Computed values

LDA run on Ru (Fm-3m) finished: volume per atom = 13 A^3/atom; vs experiment: Ru (P63/mmc): volume = 13.57 Å³/atom (diffraction)
HSE06@PBE run on Cd2SnSiO6 (R3), -2.4% biaxial strain in the (10-10) plane finished: calculated minimum direct energy gap = 3.452 eV
MACE-MPA-0 (machine-learned potential) run on Hf2ZrNbO8 (Cmmm, No. 65) finished: B_0 = 204 GPa
PBEsol run on Li2VSe2 (P-4m2), spins alternating (110) planes finished: volume per atom = 20 A^3/atom